r2SCAN+D3(BJ) gives AgORb in I4/mmm, tetragonal (I-4m2 starting geometry) (remark: doubtful: it includes the strain energy of another functional's geometry) a ΔE (vs. I4/mmm phase) of 0.01 meV/atom.

LAK predicts that Ge3Sn in R3m, rhombohedral ((0001) in-plane biaxial strain of +1%) has an electronic DOS in a window of about ±0.2 eV centered on the Fermi energy of 0.026 states/eV per atom.

PBE+D3(BJ) predicts that Hf2Se6Zr in P-3m1, trigonal ((0001) in-plane biaxial strain of +1.2%) has a (0001) out-of-plane strain of -0.467 %.

LDA (VWN) predicts that CoNi2Ru in F-43m, cubic (keeping the MnCoNi2 lattice) has a net spin moment of 0.6 μB per atom.

PBEsol predicts that L12 LaSn3 in Pm-3m has a V/N of 26 Å³ per atom. As measured, it has a volume of 27.17 Å³/atom (diffraction).

LDA gives KLaO6Zr2 in Amm2, orthorhombic a m_h* (harmonic average over directions) of 1.374 mₑ.

PBEsol predicts that Li3In in Fm-3m has an elastic stiffness coefficient c44 of 28.52 GPa, a Poisson's ratio ν_H in the Hill approximation of 0.252, an isotropic aggregate V_P of 3.866 km/s, a speed of sound (shear waves, polycrystal) of 2.227 km/s and a Θ_D (elastic) of 282.3 K.

PBE gives rhombohedral AlLaO3 in R-3c, rhombohedral ((0001) in-plane biaxial strain of +1.6%) a lattice parameter along the a axis of 5.497 Å, a c of 13.10 Å, a crystal density of 6.217 g/cm^3, a mean nearest-neighbour (NN) spacing of 2.054 Å, a d_min(O–first shell) of 1.942 Å and a longest O bond length in the first coordination shell of 1.942 Å. Experiment gives unstrained AlLaO3 (pseudocubic, R-3c) a = 3.792 Å (298 K, pseudocubic cell). Experiment gives unstrained AlLaO3 (rhombohedral perovskite, R-3c) a density of 6.51 g/cm³.

PBE predicts that CGeSi2 in P3m1, trigonal ((11-20) in-plane biaxial strain of +1.6%) has an electronic DOS in a window of about ±0.2 eV centered on the Fermi energy of 0.195 states/eV per atom.

PBE gives Ga5AlAs6 in R3 a m_h* (harmonic average over directions) of 0.082 mₑ, a Voigt–Reuss–Hill shear modulus of 39.89 GPa, a VRH Young's modulus of 98.51 GPa, an elastic stiffness coefficient c11 of 120.3 GPa and an elastic stiffness coefficient c12 of 39.03 GPa.

PBE predicts that CoNiRh4S8 in F-43m, cubic has an E_form of -0.5 eV atom⁻¹.

PBEsol predicts that CsRbSnFI5 in Imm2 has an electron effective mass of 0.22 mₑ.